Simulation summary

strontium nickel germanide SrNi2Ge (P63/mmc), substitutional Cu on the Ni site (Cu_Ni), substituted fraction x = 1/16 | MACE-MPA-0 (machine-learned potential) | energy of substitution: 0.19 eV
In2TeSe (Cm) | HSE06+D3 | theoretical min. direct gap: 1.633 eV | hole effective mass m_h* harmonically averaged over directions: 0.251 m_0
Nb4B2SnAs (P-6m2), substitutional Mo on the Nb site (Mo_Nb) (site 1 of 2), substituted fraction x = 1/16 | r2SCAN | DOS within ~0.4 eV of E_F: 0.339 states/eV per atom
calcium rhodium nitride CaRhN (P4/mmm) | r2SCAN | unit-cell edge length a: 3.589 angstrom | lattice constant c: 3.746 angstrom
zirconium gallium antimonide Zr5Ga2Sb (Fmmm) | LDA | DOS within ~0.4 eV of E_F: 1.156 states/eV per atom
yttrium gold selenide Y6AuSe5 (C2/m), (010) slab, 18.2 Å slab | HSE06 | theoretical band-gap energy: 0.00 eV
Na3Ba3PBi2 (P-62m) | HSE06 | theoretical band-gap energy: 0.90 eV
Co (P6/mmm), (0001) slab, 10.4 Å slab | HSE06 | theoretical band-gap energy: 0.00 eV [observed: bulk Co (P63/mmc): band gap 0 eV (a metal, no gap)]